Calculated properties

r2SCAN0 gives Ga<sub>4</sub>Al<sub>3</sub>N<sub>3</sub>As<sub>4</sub> in No. 44 a calculated band gap of 1.59 eV.
HSE06 hybrid DFT predicts that pyrite-type tin dioxide in No. 205 has a calculated band gap of 2.65 eV. Measurements on SnO2 (rutile, P42/mnm) find a band gap of 3.8 eV (powder, UV-vis-NIR diffuse reflectance).
HSE06 hybrid DFT gives wolframite-type magnesium tungstate ((001) biaxial strain, ε = +0.5%) a calculated band gap of 4.87 eV. In experiments on unstrained MgWO4 (wolframite, P2/c), the band gap is 4.06 eV (direct, optical absorption).
B3PW91 predicts that Cs3RhF6 in C2/m (+2% uniaxial strain along [010]) has a calculated band gap of 4.78 eV.
HSE06 hybrid DFT predicts that quartz-type germanium dioxide (under uniaxial strain of +0.75% in the [1-100] direction) has a calculated band gap of 5.52 eV. In experiments on unstrained GeO2 (hexagonal, quartz type, P3121), the band gap is 6.6 eV.
HSE06+D3 predicts that CBrN in No. 129 (pressure: 1 GPa) has a calculated band gap of 6.40 eV.
rev-vdW-DF2 predicts that 2H-tungsten ditelluride (+1.5% axial strain along [11-20] at fixed cross-section) has a calculated band gap of 0.80 eV. When WTe2 (1T' monolayer, Pmn21) is measured, the band gap is 0.06 eV (monolayer, film, doped, ARPES).
MS1 predicts that Sr<sub>2</sub>HfSbO<sub>6</sub> in No. 14 has a calculated band gap of 0.00 eV.
evGW0@PBEsol predicts that platinum disulfide in No. 166 has a calculated band gap of 2.21 eV. Measurements on PtS2 (P-3m1) find a band gap of 0.7 eV (powder, quoted from Hulliger).
mBEEF predicts that C<sub>3</sub>H<sub>5</sub>N<sub>9</sub> in No. 2 ((001) biaxial strain, ε = +3%) has a calculated band gap of 3.76 eV.
vdW-DF2 predicts that Nb<sub>2</sub>SiSe<sub>2</sub> in No. 166 has a calculated band gap of 0.00 eV.
PBEsol+DMFT gives Pd5SnAs2 in Immm a calculated band gap of 0.00 eV.
DFT (PBEsol) gives Ga<sub>2</sub>AlB<sub>2</sub>P<sub>5</sub> in No. 160 (under uniaxial strain of +2% in the [0001] direction) a calculated band gap of 0.46 eV.
rSCAN predicts that Hf<sub>3</sub>Ni<sub>4</sub>Ge<sub>4</sub> in No. 71 has a calculated band gap of 0.00 eV.
r2SCAN meta-GGA gives ZrV3 in P4/nmm a calculated band gap of 0.00 eV.
r2SCAN meta-GGA predicts that MoAu in Pm-3m has a calculated band gap of 0.00 eV.
DFT (PBEsol) gives Y<sub>3</sub>RhPd<sub>2</sub>Ga<sub>3</sub> in No. 189 a calculated band gap of 0.00 eV.
HSE06 hybrid DFT gives IrCu<sub>2</sub>Al<sub>4</sub> in No. 65 (pressure: 1.5 GPa) a calculated band gap of 0.00 eV.
HSE06 hybrid DFT gives Hf<sub>3</sub>Ru<sub>4</sub>Zn in No. 166 (+3% biaxial strain in (0001), no Poisson relaxation) a calculated band gap of 0.00 eV.
TM predicts that FeCo<sub>2</sub>Ge in No. 123 ((001) biaxial strain, ε = -0.8%) has a calculated band gap of 0.00 eV.
HSE06 hybrid DFT predicts that YTaIr<sub>2</sub>Sb<sub>2</sub> in No. 31 has a calculated band gap of 1.48 eV.
GW (G0W0 from r2SCAN) predicts that HgSiCl6 in R-3 has a calculated band gap of 3.29 eV.
rev-vdW-DF2 gives In<sub>2</sub>SnF<sub>4</sub> in No. 139 a calculated band gap of 1.13 eV.
DFT-LDA predicts that Pd<sub>3</sub>Cu<sub>7</sub> in No. 12 (under uniaxial strain of +2.4% in the [001] direction) has a calculated band gap of 0.00 eV.